Compound & Space group & System & experimental value & Method & Remark & Result \\
\hline
scrutinyite-type SnO$_{2}$ & - & Si substituting for O, 1/16 substitution & SnO2 (Pbcn): band gap 3.74 eV (film, optical transmission) & DD-r²SCANH & doubtful & computed widest gap near the Fermi level 2.137 eV \\
GaAl$_{6}$P$_{4}$As$_{3}$ & R3m & neutral H interstitial, 42-atom host supercell & - & M08-SO & doubtful & computed widest gap near the Fermi level 1.595 eV; net spin moment of the cell 0.500 μB; largest spin moment on one atom 0.097 μB \\
InAl3AsSb3 & Pm & Ga substituting for Al (next to 1 As and 3 Sb), 1 in 12 & - & LMBJ & - & computed widest gap near the Fermi level 0.712 eV; computed gap between filled and empty levels 0.712 eV \\
KNiAu$_{3}$C$_{6}$N$_{6}$ & P312 & - & - & DD-RSH-CAM & - & computed widest gap near the Fermi level 4.774 eV; computed gap between filled and empty levels 4.774 eV; largest spin moment on one atom 1.871 μB \\
Hg5ZnTe6 & P3m1 & Cd substituting for Hg (site 3 of 5), 1 in 15 & - & B3LYP & - & computed widest gap near the Fermi level 0.369 eV; computed gap between filled and empty levels 0.369 eV \\
3R-CuInO$_{2}$ & - & Ge substituting for O, 1/26 substitution & - & evGW@r²SCAN & - & computed widest gap near the Fermi level 1.638 eV; computed gap between filled and empty levels 1.638 eV \\
Mg$_{3}$Zn$_{3}$S$_{2}$Te$_{4}$ & P1 & - & - & LC-ωPBE & - & computed widest gap near the Fermi level 6.992 eV; computed gap between filled and empty levels 6.992 eV \\
AgBi3O4Br2 & Amm2 & neutral O vacancy, 30-atom cell & - & r²SCAN+D3(BJ) & - & computed widest gap near the Fermi level 1.456 eV; computed gap between filled and empty levels 1.456 eV \\
Mg$_{3}$Y$_{2}$Si$_{3}$N$_{8}$ & Pm & neutral Mg vacancy (site 2 of 2), 32-atom host supercell & - & M05 & doubtful & computed widest gap near the Fermi level 2.099 eV \\
orthorhombic BaSi2 & Pnma & Zn substituting for Si (site 1 of 3), 1 in 32 & undoped BaSi2 (orthorhombic, BaSi2 type, Pnma): band gap 1.3 eV (300 K, indirect; one of two listed values) & r²SCANh & - & computed widest gap near the Fermi level 1.202 eV; computed gap between filled and empty levels 1.202 eV \\
Al$_{5}$As$_{3}$Se$_{3}$ & Pm & neutral Se vacancy (2-fold site), 33-atom host supercell & - & DFT (PBEsol) & - & computed widest gap near the Fermi level 1.176 eV; computed gap between filled and empty levels 1.176 eV \\
MnF2 & Pbcn & - & MnF2 (rutile, P42/mnm): band gap 9.0 eV, ordered moment 5 μB (for Mn) & HSE06 hybrid DFT & - & computed widest gap near the Fermi level 4.864 eV; computed gap between filled and empty levels 4.864 eV; largest spin moment on one atom 4.445 μB \\
BaAu2SiSe4 & I222 & neutral Ba vacancy, 32-atom cell & - & DFT (PBEsol) & - & computed widest gap near the Fermi level 0.591 eV; computed gap between filled and empty levels 0.000 eV \\
SnS$_{2}$ & I4$_{1}$/amd & Lu substituting for Sn, 1/8 substitution & undoped SnS2 (P-3m1): band gap 2.34 eV (indirect absorption edge at 5-300 K) & DFT (PBEsol) & - & computed widest gap near the Fermi level 0.802 eV; computed gap between filled and empty levels 0.000 eV \\
rutile TiO2 & P42/mnm & Br substituting for O, 1 in 32 & undoped TiO2 (rutile, P42/mnm): band gap 3.0 eV (direct) & HISS & doubtful: the cell isn't fully relaxed & computed widest gap near the Fermi level 2.403 eV; computed gap between filled and empty levels 2.403 eV; net spin moment of the cell 1 μB; largest spin moment on one atom 0.754 μB \\
trirutile Ta$_{2}$VO$_{6}$ & - & Ni substituting for vanadium, 1/4 substitution & - & HSE06 hybrid DFT & not the ground state & computed widest gap near the Fermi level 1.522 eV; computed gap between filled and empty levels 1.522 eV; net spin moment of the cell 11 μB; largest spin moment on one atom 2.336 μB \\
Cs$_{2}$NaCrF$_{6}$ & Fm$\bar{3}$m & neutral Cs vacancy, 40-atom host supercell & - & LDA+U & - & computed widest gap near the Fermi level 3.215 eV; computed gap between filled and empty levels 0.000 eV \\
ZnBr$_{2}$ & - & neutral Zn vacancy in a sheet, 36-atom host supercell & - & HISS & doubtful & computed widest gap near the Fermi level 2.429 eV \\
GeO & - & isolated sheet & - & DFT (PBEsol) & - & computed widest gap near the Fermi level 2.688 eV; computed gap between filled and empty levels 2.688 eV \\
HfSn$_{2}$GeO$_{8}$ & Cmmm & - & - & r2SCAN meta-GGA & - & computed widest gap near the Fermi level 2.554 eV; computed gap between filled and empty levels 2.554 eV \\
Ruddlesden-Popper Ba$_{2}$ZrO$_{4}$ & - & W substituting for Zr, 1/5 substitution & - & MS0 & - & computed widest gap near the Fermi level 2.553 eV; computed gap between filled and empty levels 0.000 eV \\
MgCd$_{4}$S$_{3}$Se$_{2}$ & Cm & Pb substituting for Cd (site 4 of 4), 1/16 substitution & - & HISS+SOC & - & computed widest gap near the Fermi level 2.076 eV; computed gap between filled and empty levels 2.076 eV \\
InGa3P2As2 & R3m & neutral Ga-on-P antisite (site 3 of 4), 48-atom cell & - & PBE0 & doubtful: the moment doesn't fit the electron count, so bands are partly filled on this k-mesh & computed widest gap near the Fermi level 0.581 eV; computed gap between filled and empty levels 0.000 eV; net spin moment of the cell 1 μB; largest spin moment on one atom 0.140 μB \\
PbCl2-type CaF$_{2}$ & - & Ba substituting for Ca, 12.5% Ba doping & undoped CaF2 (Fm-3m): band gap 11.92 eV & HSE06 hybrid DFT & - & computed widest gap near the Fermi level 9.416 eV; computed gap between filled and empty levels 9.416 eV \\
chalcopyrite CuBSe$_{2}$ & - & Al substituting for Cu, 1/10 substitution & - & M08-SO & doubtful: the moment doesn't fit the electron count, so bands are partly filled on this k-mesh & computed widest gap near the Fermi level 2.413 eV; computed gap between filled and empty levels 0.000 eV; net spin moment of the cell 1.25 μB; largest spin moment on one atom 0.208 μB \\
In3Ga5Se6S2 & Pm & - & - & HSE06+D3(BJ) & - & computed widest gap near the Fermi level 1.597 eV; computed gap between filled and empty levels 1.597 eV \\
Ba$_{2}$BiTaO$_{6}$ & C2/m & Ru substituting for Ta, 1/4 substitution & Ba2BiTaO6 (R-3): band gap 3.2 eV (film, 40 nm, optical absorption) & B3LYP & - & computed widest gap near the Fermi level 2.044 eV; computed gap between filled and empty levels 2.044 eV; net spin moment of the cell 3 μB; largest spin moment on one atom 1.851 μB \\
monoclinic YNbO$_{4}$ & - & Mo substituting for Y, 1/4 substitution & undoped YNbO4 (monoclinic fergusonite, C2/c): band gap 4.55 eV (powder, UV-vis diffuse reflectance) & HSE06 hybrid DFT & doubtful & computed widest gap near the Fermi level 2.538 eV \\
CuHgInTe$_{3}$ & Cm & neutral interstitial Te, 36-atom host supercell & - & HSE06 hybrid DFT & - & computed widest gap near the Fermi level 0.597 eV; computed gap between filled and empty levels 0.597 eV \\
BaLa$_{2}$ZnO$_{5}$ & I4/mcm & Au substituting for Zn, 1/4 substitution & BaLa2ZnO5 (I4/mcm): optical gap 4.7 eV (roughly, from a Tauc plot for an indirect gap, at an unstated temperature, by diffuse reflectance, on a powder) & HSEsol & - & computed widest gap near the Fermi level 2.679 eV; computed gap between filled and empty levels 1.373 eV; net spin moment of the cell 1 μB; largest spin moment on one atom 0.358 μB \\
CuGa$_{4}$AlTe$_{8}$ & P$\bar{4}$2m & Si substituting for Ga, 1/8 substitution & - & r2SCAN meta-GGA & - & computed widest gap near the Fermi level 0.303 eV; computed gap between filled and empty levels 0.000 eV \\
In$_{2}$Al$_{5}$P$_{3}$As$_{4}$ & R3m & - & - & HSE12 & - & computed widest gap near the Fermi level 2.166 eV; computed gap between filled and empty levels 2.166 eV \\